Calculated properties

pyrite CoS2 | PBE0 | spin magnetic moment μS on the cobalt atom 1.03 μB; vs experiment: ordered moment 0.882 μB (pyrite type, single crystal, for Co, 20 K, unpolarised neutron diffraction)
rutile MnF2 (P42/mnm), on the r2SCAN+U structure | HSE (remark: on the structure from r²SCAN+U) | optical dielectric constant 2.28; vs experiment: electronic permittivity 2.25 (rutile, single crystal, along c, infrared reflectivity)
IrO2 (P42/mnm) | LAK | mean atomic volume 11 Å^3/atom; vs experiment: volume 10.68 Å³/atom (diffraction)
BaSm2Ti4O12 (Pm) | GGA-PBEsol (remark: 4f levels left out) | theoretical Eg 2.3 eV
RbSc(SeO3)2 (P63mc), on the r2SCAN structure | evGW0 | theoretical direct band gap 7.85 eV; vs experiment: optical gap 4.9 eV (298 K, UV-vis diffuse reflectance)
kagome CsTi3Bi5 | RPBE | rigidity modulus μ of the isotropic aggregate 9.77 GPa | isotropic modulus of elasticity E 25.0 GPa | polycrystalline Poisson's ratio ν 0.282 | second-order elastic constant C11 64.1 GPa | second-order elastic constant C12 26.2 GPa | second-order elastic constant C13 7.0 GPa
GaSb-I | HSE | second-order elastic constant C33 87.0 GPa | second-order elastic constant C44 45.7 GPa | second-order elastic constant C66 45.7 GPa; vs experiment: C44 43.22 GPa (cubic)
Bi12SiO20 (I23) | SCAN | bulk elastic modulus 69 GPa; vs experiment: bulk modulus 63 GPa (powder, synchrotron X-ray diffraction under pressure)